## LaOCl in P4/nmm
GGA-PBEsol results
lattice constant a: 4.071 Å
lattice constant c: 6.839 Å
density: 5.578 g/cm³
mean distance to the nearest neighbour: 2.612 Å
shortest distance from Cl to its first shell of neighbours: 3.104 Å
longest distance from Cl to its first shell of neighbours: 3.386 Å
expt.: a = 4.119, c = 6.883 Å (PbFCl type), density = 5.41 g/cm³ (PbFCl type, X-ray density from lattice constants, X-ray diffraction)

## ordered Ge0.125Si0.875 in P3m1, No. 156
GGA-PBEsol results
lattice constant a: 3.844 Å
lattice constant c: 12.71 Å
density: 2.748 g/cm³
mean distance to the nearest neighbour: 2.358 Å

## beta-copper monochloride
GGA-PBEsol results
lattice constant a: 3.719 Å
lattice constant c: 6.193 Å
density: 4.431 g/cm³
mean distance to the nearest neighbour: 2.275 Å
expt.: a = 3.91, c = 6.42 Å (wurtzite, high-temperature phase); CuCl (nantokite, F-43m): density = 4.136 g/cm³ (synthetic)

## sodium yttrium sulfide in R-3m, No. 166, at 0.5 GPa
GGA-PBEsol results
lattice constant a: 3.924 Å
lattice constant c: 19.65 Å
density: 3.346 g/cm³
mean distance to the nearest neighbour: 2.757 Å
shortest distance from Y to its first shell of neighbours: 2.717 Å
longest distance from Y to its first shell of neighbours: 2.717 Å
expt.: NaYS2 (R-3m) at ambient pressure: a = 3.96 Å (X-ray diffraction)